Computed values

Compound, Space group, System, experiment, Theory, Result
K3O, P63/mcm, -, -, r²SCAN+rVV10, heat of formation -0.86 eV atom⁻¹
magnesium sulphide (MgS), F-43m, -, MgS (Fm-3m): volume = 17.61 Å³/atom (diffraction), r²SCAN+rVV10, cell volume per atom 22.5 A^3/atom
Li2PbSe3, Cmc21, -, -, r²SCAN+rVV10, heat of formation -0.79 eV atom⁻¹
LiSrN, Pnma, temperature: 300, -, "Boltzmann equation in PET-MAD, on a structure that the potential relaxed and DFT didn't", "orientationally averaged κph at T = 300 K from the BTE with MLIP force constants 4.43 W/(m·K); κph at 300 K along the most thermally conductive direction, from the BTE using a machine learning potential (MLP) 4.81 W/(m·K); min. principal κL (300 K, BTE, MLIP) 3.83 W/(m·K); ratio of κL along the most conductive direction to that along the least conductive at 300 K (Boltzmann transport, ML interatomic potential) 1.26; orientation-averaged phonon thermal conductivity at 300 K excluding phonon-isotope scattering (BTE with MLIP force constants) 4.47 W/(m·K); average phonon broadening relative to mode frequency at 300 K from the BTE with a machine-learning force field 2.00 %"
Ca4LaN3, R-3m, -, -, vdW-DF-cx, heat of formation -1.02 eV atom⁻¹
Mg2InSbTe2, Pmn21, -, -, HSE06, calculated Eg^dir 1.64 eV
rutile SnO2, P42/mnm, temperature: 300, "thermal conductivity = 0.311 W/(cm K) (ceramic, 315 K, 98 wt% SnO2, bulk density 6.5 g/cm3)", Boltzmann equation in r²SCAN, "orientation-averaged phonon thermal conductivity at 300 K from r²SCAN Boltzmann transport calculations 46.14 W/(m·K); κ_lat along the lowest-conductivity axis (T = 300 K, r²SCAN) 39.3 W/(m·K); κph anisotropy ratio (max/min, 300 K, r2SCAN-BTE) 1.53; ⟨Γ/ω⟩ (phonon BTE, r2SCAN, 300 K) 0.67 %; coherence fraction κC/(κP + κC) at 300 K from r2SCAN BTE calculations 0.33 %"
Zr4Zn2O, C2/m, -, -, r2SCAN, heat of formation -1.02 eV atom⁻¹
Li4YMg12Al12, I-43m, -, -, r2SCAN, heat of formation -0.12 eV atom⁻¹
CsSc2SbO6, R-3, -, -, DD-RSH-CAM with spin-orbit coupling, calculated difference between the lowest direct and fundamental band gaps (E_dir − Eg) in DD-RSH-CAM 0.49 eV
NiAsTe, P213, -, -, r2SCAN, crystallographic density Dx 7.70 g/cm3; energy relative to competing phases 62 meV per atom; cohesive energy Ec 3.45 eV atom⁻¹; Fermi-level density of states 0.48 per eV per atom
CdZn2O3, Cmc21, -, -, HSE06+D3, "highest zone-centre vibrational wavenumber from HSE06, excluding the LO shift 558 1/cm; relative contribution of the most intense peak to the total infrared intensity at the HSE06 level 31 %; band strength A of the most intense infrared absorption with the HSE06 hybrid functional 946 km/mol per formula unit; volume-normalised total infrared band strength at the HSE06 level 39.80 km/mol per Å³; frequency ω of the mode with the highest IR intensity at the HSE06 level 393 1/cm"
GeWO5, P-1, -, -, r²SCANh, heat of formation -2.01 eV atom⁻¹
BaPbW2O8, I-4, -, -, HSE06, calculated Eg^dir 5.21 eV; calculated Eg (with SOC) 4.51 eV
BaCuInS3, Cmcm, -, -, vdW-DF3-opt2, calculated Eg^dir 0.40 eV
InSiPS, P63mc, -, -, "HSE06 with spin-orbit coupling where it matters, over all directions", CBM effective mass 0.39 m_e
Cs3As4OCl6F7, P1, -, -, HSE06, heat of formation -1.84 eV atom⁻¹
ZnS, Pa-3, wavelength: 193, ZnS (phase not stated): electronic permittivity = 5.2 (optical dielectric constant), HSE06 with independent particles, optical absorption coefficient at 193 nm (HSE06 bands) 96.19 per μm; HSE06 high-frequency dielectric constant in the independent-particle approximation 5.88
MnGaO3, Pmma, -, -, HSE06, calculated Eg^dir 3.88 eV; crystallographic density Dx 5.15 g/cm3; energy relative to competing phases -6 meV per atom
BaZnCl2F2, Cmc21, -, -, r2SCAN, magnetic moment per atom 0.00 μB per atom
Nb5C4N, P3m1, -, -, r2SCAN, calculated bandgap 0.00 eV
Ba2LaAs2Cl(010) slab, Pmmn, -, -, r2SCAN, E_surf 0.37 J/m²
ScMgTiB6, P6mm, -, -, r2SCAN, shear elastic modulus 171 GPa; modulus of elasticity 395 GPa
caesium iodate (CsIO3), R3m, -, -, r²SCAN+rVV10, bulk modulus B0 28 GPa